Computed values

- LuGdNi8B2 (P6/mmm): PBE+U cell volume per atom 12.3 Å^3/atom
- InScN2 (P4/mmm), +0.5% uniaxial deformation along [110]: DFT (r2SCAN) cell volume per atom 12.1 Å^3/atom
- Co3Sn3Si (Cm), -1% biaxial strain in the (001) plane: DFT (r2SCAN) cell volume per atom 16.5 Å^3/atom
- MgGd2TiO6 (P21/c): PBE+U cell volume per atom 11.9 Å^3/atom
- cubic WCdSr2O6: PET-OMat-S+D3(BJ) (machine-learned potential) cell volume per atom 14.3 Å^3/atom
- willemite-II Si3N4 (I-43d): DFT (r2SCAN) cell volume per atom 9.6 Å^3/atom; vs lab value: Si3N4 (P63/m): volume 10.39 Å³/atom (200 K, diffraction)
- Cd2SeS (P-4m2): DFT (PBEsol) cell volume per atom 26.5 Å^3/atom
- Ge6SSe3Te2 (C2/m): DFT (r2SCAN) cell volume per atom 23.3 Å^3/atom
- wurtzite MgO (P63mc), +1% isotropic strain within the (11-20) plane: rigid-ion Morse (force field) cell volume per atom 12.2 Å^3/atom; vs lab value: unstrained MgO (Fm-3m): volume 9.34 Å³/atom (diffraction)
- t-Se: MACE-MPA-0+D3(BJ) (machine-learned potential) (remark: doubtful: it relaxed to a cell whose proportions differ from the given one's by over 8%) cell volume per atom 28.7 Å^3/atom; vs lab value: volume 27.10 Å³/atom (diffraction)
- GaIn3Sb4 (P3m1), +3% isotropic strain within the (0001) plane: PET-MAD-S 1.6 (machine-learned potential) cell volume per atom 35.0 Å^3/atom
- FeLi2O3 (Cmc21), +2% isotropic strain within the (100) plane: PET-OMat-S (machine-learned potential) cell volume per atom 11.4 Å^3/atom